Calculations on the (110) surface of Ag2PdCoF6 in P-1 (9.6 Å film) with HSEsol yield a largest spin moment on one atom of 3.223 μB.

With rSCAN, we obtain for tetragonal rubidium manganese fluoride Rb₂MnF₅ in No. 123 (remark: not the ground state) a largest spin moment on one atom of 3.681 μB. As measured, Rb2MnF5 (P4/mmm) has an ordered moment of 3.3 μB (for Mn, neutron powder diffraction).